AlGeTe [#166] was studied in DFT-HSE06, where its calculated band-gap energy equals 1.14 eV.
ordered Zr$_{0.75}$Ti$_{0.25}$O$_2$ [#121] was studied in DD-r2SCANH with spin-orbit coupling, where its calculated band-gap energy equals 5.64 eV.
Within DFT-r2SCAN, NaBO2 [R-3c] is found to have a calculated band-gap energy of 4.95 eV.
Within GW (G0W0 from r2SCAN), Na2GeTe4 [P21/c] (start: r²SCAN) is found to have a calculated band-gap energy of 1.63 eV.
Within DFT-HSE06, AcBiSe [P4/nmm] is found to have a calculated band-gap energy of 0.00 eV.
Within DFT-r2SCAN, Sr$_3$MnTiO$_7$ [#63] is found to have a calculated band-gap energy of 2.19 eV.
Within DFT-HSE06, PbRuF$_6$ [#2] is found to have a calculated band-gap energy of 2.19 eV.
Within DFT-HSE06, Ba(H$_2$Se)(SeH)$_2$ [#26] is found to have a calculated band-gap energy of 4.00 eV.
Sr5Ta4O15 [P-3m1] was studied in DFT-HSE06, where its calculated band-gap energy equals 4.57 eV. Experimentally, Sr5Ta4O15 (P-3m1) has a band gap of 4.51 eV (powder, optical absorption).
Within DFT-HSE06, Sr$_2$IrO$_5$ [#62] is found to have a calculated band-gap energy of 1.94 eV.
MgCoNi [Amm2] was studied in r2SCAN+rVV10, where its calculated band-gap energy equals 0.00 eV.
Within DFT-r2SCAN, SrRu$_3$O$_9$ [#11] is found to have a calculated band-gap energy of 0.00 eV.
Ni4TiGeO8 [F-43m] was studied in DFT-HSE06, where its calculated band-gap energy equals 4.24 eV.
Within DFT-HSE06, GdZrF7 [P21] is found to have a calculated band-gap energy of 8.53 eV.
osmium digermanide [#12] was studied in DFT-r2SCAN, where its calculated band-gap energy equals 0.00 eV.
Within GW (G0W0 from HSE06), Al$_2$GeS [#122] is found to have a calculated band-gap energy of 2.12 eV.
Within DFT-HSE06, Rb$_3$Ag$_3$Bi$_2$ [#166] is found to have a calculated band-gap energy of 1.53 eV.
Within DFT-HSE06, cubic potassium hexafluoroaluminate is found to have a calculated band-gap energy of 8.71 eV.
α-barium pentafluoroaluminate (start: HSE06) was studied in GW (G0W0 from HSE06), where its calculated band-gap energy equals 12.95 eV.
Within DFT-HSE06, SrGeN [P4/nmm] is found to have a calculated band-gap energy of 0.00 eV.
Within HSE06+D3, Sr$_2$CdAs$_2$ [#36] is found to have a calculated band-gap energy of 1.40 eV.
Within DFT-HSE06, ordered Sr$_{0.5}$Ca$_{0.5}$P [#189] is found to have a calculated band-gap energy of 1.14 eV.
Within HSE06 with spin-orbit coupling, PdAuO$_2$ [#10] is found to have a calculated band-gap energy of 0.63 eV.
Ca$_2$P$_2$S$_6$ [#14] was studied in DFT-HSE06, where its calculated band-gap energy equals 4.23 eV.